Calculated properties

Within HSE06 hybrid DFT, Pb2SiGe3 in P3m1, no. 156 is found to have a V/N of 28.0 Å³ per atom.
CuAu-ordered GaAlAs2 in P-4m2 was studied in PET-MAD-S 1.6 (machine-learned potential), where its V/N equals 22.9 Å³ per atom.
gallium antimonide-I (-1% biaxial strain in the (001) plane) was studied in M06-SX, where its V/N equals 28.2 Å³ per atom.
PdAu2AgIn in P3m1 was studied in DFT (PBEsol), where its V/N equals 19.0 Å³ per atom.
Ba2Ag2PAs in Amm2, no. 38 was studied in r2SCAN meta-GGA, where its V/N equals 27.0 Å³ per atom.
Within r2SCAN+SOC, Hf2GeN in P63/mmc is found to have a V/N of 15.2 Å³ per atom.
Within PET-OMAD-S (machine-learned potential), Si2N2O (disilicon dinitride oxide) in Cmc21, no. 36 (-4.5% biaxial strain in the (010) plane) is found to have a V/N of 11.1 Å³ per atom. Experimentally, unstrained Si2N2O (Cmc21) has a volume of 11.76 Å³/atom (diffraction).
PdAs2 (palladium diarsenide) in Pnnm, no. 58 was studied in PET-MAD-S 1.6 (machine-learned potential), where its V/N equals 18.9 Å³ per atom. Experiment gives PdAs2 (Pa-3) a volume of 17.87 Å³/atom (diffraction).